Task: estimate the r²SCAN result for BeAl2C2 [R-3m, #166].
Answer: compression modulus 177 GPa

Q: What does r²SCAN give for PtGeTe [P2_13, #198]?
A: The compression modulus is 121 GPa.

Q: What does r²SCAN give for MnRh2Zn [Fm-3m, #225]?
A: The compression modulus is 187 GPa.

Q: What does r²SCAN give for Gd2RhPt [Fm-3m]?
A: The compression modulus is 113 GPa.

Q: What does r²SCAN+rVV10 give for Cu3BrCl2 [Cmc2_1, #36]?
A: The compression modulus is 58 GPa.

Task: estimate the r²SCAN+rVV10 result for Rb2Tl8S5 [I422, #97].
Answer: compression modulus 22 GPa

In experiments on VB2 (P6/mmm), the bulk modulus is 286 GPa.
Task: estimate the GGA-PBE result for VB2 [P6_3/mmc, #194].
Answer: compression modulus 264 GPa

Task: estimate the r²SCAN result for BiIrTe [P2_13, #198].
Answer: compression modulus 120 GPa

Q: What does r²SCAN give for Li4Sc2Nb2C3 [P-3m1]?
A: The compression modulus is 46 GPa.

Q: What does r²SCAN give for Mo2RuH2 [P3m1, #156]?
A: The compression modulus is 282 GPa.

Q: What does r²SCAN+rVV10 give for RbIrPb3 [P6_3/mmc, #194]?
A: The compression modulus is 30 GPa.

Q: What does r²SCAN+rVV10 give for BaZnOS [Cmcm]?
A: The compression modulus is 71 GPa.

Q: What does GGA-PBE give for TaReSi [Ima2, #46]?
A: The compression modulus is 256 GPa.

Task: estimate the r²SCAN result for PdAu [Pm-3m, #221].
Answer: compression modulus 166 GPa

Task: estimate the r²SCAN result for ZrGe [Pnma].
Answer: compression modulus 132 GPa

Task: estimate the r²SCAN result for Pt5TlAs [P4/mmm, #123].
Answer: compression modulus 201 GPa

Task: estimate the r²SCAN result for VCr2Si6 [C222, #21].
Answer: compression modulus 203 GPa

Q: What does r²SCAN give for CaUO4 [R-3m, #166]?
A: The compression modulus is 154 GPa.

Q: What does r²SCAN give for CaCuSi [P63/mmc]?
A: The compression modulus is 69 GPa.

Task: estimate the r²SCAN result for ThSnTe [P4/nmm, #129].
Answer: compression modulus 75 GPa

Task: estimate the r²SCAN result for BaSc2OF6 [Amm2, #38].
Answer: compression modulus 99 GPa

Task: estimate the r²SCAN result for RbRh2Ge2 [I4/mmm].
Answer: compression modulus 36 GPa

Task: estimate the r²SCAN result for NiPdS2 [P-4m2, #115].
Answer: compression modulus 112 GPa

Task: estimate the GGA-PBE result for Dy2PtAu3In2 [Pn-3m, #224].
Answer: compression modulus 99 GPa

Q: What does r²SCAN give for BaCeO3 [Cmcm]?
A: The compression modulus is 98 GPa.

Experiment gives TlI (Cmcm) a bulk modulus of 17.1 GPa.
Q: What does r²SCAN+rVV10 give for CsCl-type TlI [Pm-3m]?
A: The compression modulus is 23 GPa.

Task: estimate the r²SCAN+rVV10 result for Rb2In3 [I4/mmm, #139].
Answer: compression modulus 21 GPa

When MoN (P63mc) is measured, the bulk modulus is 335 GPa (hexagonal delta, powder, synchrotron XRD in diamond-anvil cell).
Q: What does r²SCAN give for delta3-MoN?
A: The compression modulus is 345 GPa.

Task: estimate the r²SCAN result for Mn2Au3 [I4/mmm].
Answer: compression modulus 127 GPa

Task: estimate the r²SCAN+rVV10 result for TlAgO2 [R-3m, #166].
Answer: compression modulus 110 GPa

Q: What does r²SCAN+rVV10 give for Na2BeB2O5 [C2/c, #15]?
A: The compression modulus is 69 GPa.

Task: estimate the r²SCAN result for Ta4CoNi [I422, #97].
Answer: compression modulus 235 GPa